First-principles data

MgLiP [#186] / r2SCANh / computed bandgap 2.62 eV [lab value: MgLiP (F-43m): band gap 2.43 eV (optical)]
AuAgF4 [#140] / PBE / computed bandgap 1.22 eV